First-principles data

According to PET-OMat-S (machine-learned potential), La2PdCuGe2 (P-6m2) has a lowest Γ-point phonon frequency excluding acoustic modes (imaginary reported as negative) of -34.54 cm^-1. At the optPBE-vdW level, tetragonal Y$_{2}$CoNi$_{3}$Si$_{3}$Ge (No. 115) shows a mean density of states in a window of roughly ±0.4 eV centred on E$_{F}$ of 0.541 states/eV per atom, a spin polarization near the Fermi level of -0.60 % and a maximum site-projected spin moment of 0.555 μB. According to PBEsol, tetragonal TaW$_{3}$Mo$_{2}$ (No. 123) has a mean density of states in a window of roughly ±0.4 eV centred on E$_{F}$ of 0.456 states/eV per atom. At the LAK level, a neutral Sb antisite on the As site (site 4 of 5) in monoclinic Al$_{8}$PAs$_{5}$Sb$_{2}$ (No. 6) (relative to the pure elements, supercell of 48 atoms) (remark: doubtful: it includes the strain energy of another functional's geometry) shows a formation energy of 1.02 eV. According to SCAN, InYGa (P-62m) has a mean density of states in a window of roughly ±0.4 eV centred on E$_{F}$ of 0.516 states/eV per atom. At the r2SCAN level, the (11-20) trigonal Co$_{2}$BiO$_{6}$ surface (No. 162) (7.3 Å thick) shows a mean density of states in a window of roughly ±0.2 eV centred on E$_{F}$ of 0.263 states/eV per atom, a spin polarization near the Fermi level of -75.54 % and a maximum site-projected spin moment of 2.041 μB. When AlN (P63mc) is measured, the ionisation energy is 9.5 eV (air-exposed epitaxial film, unchanged after sputter and anneal, synchrotron ARUPS). According to r2SCAN, the (110) surface plane of tetragonal aluminum nitride (AlN) (No. 136) (9.4 Å thick) has an E$_{vac}$ − E$_{VBM}$ of 5.73 eV. At the MACE-MPA-0 (machine-learned potential) level, Al substituting for Si (site 1 of 3) in Zr2Co3Si5 (C2/c) (1 in 20) shows a substitution energy E$_{sub}$ of 0.49 eV. At the r2SCAN+rVV10 level, the (101) tetragonal Sr$_{3}$Co$_{2}$O$_{4}$Cl$_{2}$ surface (No. 139) (11.4 Å thick) (remark: doubtful: it includes the strain energy of another functional's geometry) shows a γ$_{surf}$ of 0.91 J/m^2. According to LDA, monoclinic Ti$_{2}$Al$_{5}$ (No. 12) has a mean density of states in a window of roughly ±0.2 eV centred on E$_{F}$ of 0.609 states/eV per atom. At the r2SCAN+D3(BJ)-ATM level, a N atom occupying an O lattice site (3-fold site) in trigonal CaH$_{12}$O$_{6}$Cl$_{2}$ (No. 150) (1/12 substitution) shows a total magnetization of the cell of 1 μB. At the r2SCAN+SOC level, the (11-20) surface of Ta2CN (P-6m2) (7.4 Å film) shows a calculated band gap of 0.00 eV. According to r2SCAN, a neutral Mg-on-Pd antisite in BaMg4Pd (Pmma) (24-atom cell, from the pure elements) has a formation energy of 2.20 eV. At the r2SCAN level, the (001) surface of RhPt2 (I41/amd) (5.8 Å film) shows a γ$_{surf}$ of 2.40 J/m^2. According to HSE06, the (100) surface of CaPt3P (I4mm) (6.0 Å film) (remark: doubtful: it includes the strain energy of another functional's geometry) has a γ$_{surf}$ of 1.21 J/m^2. At the N12 level, a neutral O interstitial in tetragonal BaRu$_{2}$BP (No. 107) (relative to the pure elements, supercell of 25 atoms) (remark: doubtful: it includes the strain energy of another functional's geometry) shows a formation energy of -3.55 eV. At the PBEsol+DMFT level, cubic CoNi$_{7}$ (No. 225) shows a highest long-lived on-site d-electron moment in the paramagnetic (PM) phase of 1.438 μB and a max. instantaneous d moment of 1.817 μB. According to PBEsol, the (100) surface of Co2Pt2Ni7 (C2/m) (11.4 Å film) has a γ$_{surf}$ of 2.74 J/m^2. At the LDA level, a neutral missing Bi atom in hexagonal Bi$_{3}$Se$_{3}$O (No. 176) (relative to the pure elements, supercell of 28 atoms) (remark: doubtful: it includes the strain energy of another functional's geometry) shows a formation energy of 0.77 eV. According to LDA, a neutral C interstitial in tetragonal V$_{3}$Pd$_{2}$ (No. 139) (relative to the pure elements, supercell of 25 atoms) (remark: doubtful: it includes the strain energy of another functional's geometry) has a formation energy of -0.60 eV. According to SCAN+rVV10, Cd substituting for Ga in Ag2GaBO4 (I-4) (1 in 5) has a total magnetization of the cell of 1 μB and a maximum site-projected spin moment of 0.086 μB. According to LDA, a S atom occupying a Se lattice site in trigonal Sn$_{3}$SeTe$_{2}$ (No. 164) (1/4 substitution) (remark: doubtful: it includes the strain energy of another functional's geometry) has a substitution energy E$_{sub}$ of 0.14 eV. According to r2SCAN+SOC, a neutral Pt vacancy (next to 1 Pt and 4 Sb) in BaPt2Sb2 (C2/m) (40-atom cell, from the pure elements) (remark: doubtful: it includes the strain energy of another functional's geometry) has a formation energy of 0.37 eV. According to PBEsol, In5Al3As8 (Cm) has a lattice constant a of 27.45 angstrom, a lattice constant b of 4.193 angstrom and a c-axis lattice parameter of 7.253 angstrom. According to PBEsol, the (11-20) hexagonal HfCuZn surface (No. 187) (12.8 Å thick) has a mean density of states in a window of roughly ±0.2 eV centred on E$_{F}$ of 0.805 states/eV per atom. At the r2SCAN+SOC level, the (010) orthorhombic ZrSb surface (No. 63) (15.6 Å thick) shows a mean density of states in a window of roughly ±0.2 eV centred on E$_{F}$ of 0.653 states/eV per atom. According to r2SCAN, a neutral Cu antisite on the vanadium site in orthorhombic VCu$_{5}$Al$_{2}$ (No. 47) (simulation box of 32 atoms) has a mean outward displacement of first-shell atoms from the defect site of -0.046 angstrom and a maximum host-atom displacement of 0.047 angstrom. In experiments on PVO4 (Cmcm), the ordered moment is 0.8 μB (for V, 2 K, neutron powder diffraction). According to r2SCANh, CrVO4-type PVO$_{4}$ (No. 63) (remark: not the ground state) has a calculated largest energy gap near the Fermi level of 2.031 eV, a calculated HOMO-LUMO gap of 2.031 eV and a maximum site-projected spin moment of 1.888 μB. According to r2SCAN, the (10-10) trigonal GaAl$_{2}$P$_{3}$ surface (No. 157) (5.8 Å thick) has an E$_{vac}$ − E$_{VBM}$ of 5.98 eV. In experiments on bulk TeO2 (alpha-TeO2 (paratellurite), P41212), the smallest direct gap is 3.79 eV (powder, diffuse reflectance spectroscopy). According to HSE06, the (010) surface plane of orthorhombic tellurium dioxide (TeO$_{2}$) (No. 43) (10.6 Å thick) has a calculated E$_{g}$ (direct) of 4.833 eV. At the r2SCAN level, rhombohedral In$_{17}$BiAs$_{18}$ (No. 160) (remark: doubtful) shows a maximum site-projected spin moment of 0.024 μB. According to HISS, a neutral Ru vacancy in RuNi2Cu (P-6m2) (36-atom cell) has a mean density of states in a window of roughly ±0.4 eV centred on E$_{F}$ of 0.580 states/eV per atom.